DFT results

SnGe3Si2N8 [R3m] | PET-OMat-S (machine-learned potential) | shear modulus (Hill average) 154.1 GPa | Young's modulus (Hill average) 376.1 GPa | elastic constant C11 472.8 GPa | elastic constant C12 130.9 GPa | elastic constant C13 72.07 GPa | elastic constant C33 520.2 GPa
tetragonal Mg2NF [I41/amd], -2% biaxial strain in the (110) plane | PET-OMat-S (machine-learned potential) | volume 11 Å³/atom; vs experiment: unstrained Mg2NF (I41/amd): volume = 11.00 Å³/atom (diffraction)
Mg2TeSe [Pmc21] | PBE0 | calculated band gap 3.7 eV
tetragonal MgBePb2P4 [I-4] | HSE | calculated smallest direct gap 0.911 eV
cubic Sc3AlO [Pm-3m], on the lattice of Sc3GaO | r2SCAN-L | density of states within about 0.2 eV of the Fermi level 0.660 states/eV per atom
stannite-type Cu2HgSnSe4, +1.5% uniaxial strain along [110], other dimensions held | r²SCAN (remark: without LO-TO splitting) | top optical phonon 224 cm-1
monoclinic Cu2ZnIn2Se4S [Cm] | PET-OMat-S (machine-learned potential) (remark: without LO-TO splitting) | top optical phonon 297 cm-1
monoclinic RbK2Cu3Cl6 [C2/m] | GGA-PBEsol | volume 37 Å³/atom